Computed values

Q: What does MACE-MPA-0 (machine-learned potential) give for monoclinic AlIn2NP2 (Pm)?
A: The formation enthalpy is -0.23 eV/atom.

Q: What does PBEsol give for trigonal PdNi (P-3m1)?
A: The formation enthalpy is 0.09 eV/atom.

Task: estimate the PBE result for LiNiO2 (I41/amd).
Answer: formation enthalpy -1.28 eV/atom
In experiments on LiNiO2 (R-3m), the formation enthalpy is -593.2 kJ/mol (powder, 298 K, high-temperature oxide melt drop solution calorimetry).

Q: What does PBEsol give for orthorhombic ordered CsSn0.5Ge0.5Br1.5Cl1.5 (Pmmm)?
A: The formation enthalpy is -1.37 eV/atom.

Q: What does PBE give for cubic CsScCl3 (Pm-3m)?
A: The formation enthalpy is -1.96 eV/atom.

Q: What does PET-OMat-S (machine-learned potential) give for an atomically thin sheet of orthorhombic CrTaSe4 (Pmn21) (1-layer) (remark: doubtful: it includes the strain energy of another functional's geometry)?
A: The formation enthalpy is -0.66 eV/atom.

Task: estimate the PBEsol result for clinosafflorite (cobalt diarsenide).
Answer: formation enthalpy -0.39 eV/atom
When CoAs2 (P21/c) is measured, the formation enthalpy is -92.1 kJ/mol.

Task: estimate the PBEsol+D3 result for orthorhombic ordered Al0.5In0.5As0.25Sb0.75 (Amm2) (remark: doubtful: it includes the strain energy of another functional's geometry).
Answer: formation enthalpy -0.12 eV/atom

Q: What does PBEsol give for an atomically thin sheet of ordered InTe0.5Se0.5?
A: The formation enthalpy is -0.36 eV/atom.

Task: estimate the PBEsol result for tetragonal Be3Ni (I4/mmm).
Answer: formation enthalpy -0.30 eV/atom

Task: estimate the PBE result for cubic KNaTaAsO6 (F-43m).
Answer: formation enthalpy -1.94 eV/atom

Task: estimate the PBEsol result for Co3Ge2 (P-6m2).
Answer: formation enthalpy -0.16 eV/atom

Task: estimate the PBEsol result for tetragonal Co2Sb (P4/nmm).
Answer: formation enthalpy 0.02 eV/atom

Task: estimate the LDA result for tetragonal Ag3CrO4Cl (P4/nmm).
Answer: formation enthalpy -1.10 eV/atom

Task: estimate the r2SCAN result for monoclinic ordered Ge1.5Sn0.5SiN4 (C2) (remark: doubtful: it includes the strain energy of another functional's geometry).
Answer: formation enthalpy -0.38 eV/atom

Q: What does optB88-vdW give for rhombohedral ordered In0.5Ga0.5N (R-3m) (remark: doubtful: it includes the strain energy of another functional's geometry)?
A: The formation enthalpy is 0.07 eV/atom.